Computed values

Na₂Li₂V₅O₁₂ (P3̄) by r2SCAN => maximum spin magnetic moment on a single atom 1.650 μ_B
B20-type MnGe by r²SCAN+rVV10 => maximum spin magnetic moment on a single atom 2.727 μ_B; vs experiment: ordered moment 1.83 μB (B20 cubic, for Mn, 10 K, neutron powder diffraction)
K₂Sb₂Co₂O₇ (C2/m) by PBE+U => maximum spin magnetic moment on a single atom 2.940 μ_B
AlVC₂ (P3m1), +2% strain along the [0001] axis, no transverse cell relaxation by PBEsol => maximum spin magnetic moment on a single atom 0.207 μ_B, strain energy per atom 3.543 meV/atom, σ (uniaxial, tension positive) 5.432 GPa
V₃Ni₃Sb₄ (I4̄) by PBE => maximum spin magnetic moment on a single atom 1.720 μ_B
MnTe (Cmcm) by HSE06 => maximum spin magnetic moment on a single atom 4.359 μ_B; vs experiment: MnTe (NiAs type, P63/mmc): ordered moment 5 μB (for Mn)
MnCoF₄ (Cmm2) by revPBE => maximum spin magnetic moment on a single atom 4.458 μ_B
rhombohedral perovskite LaCrO₃ by PBEsol => maximum spin magnetic moment on a single atom 2.486 μ_B; vs experiment: LaCrO3 (Pnma): ordered moment 2.49 μB (powder, for Cr, neutron diffraction)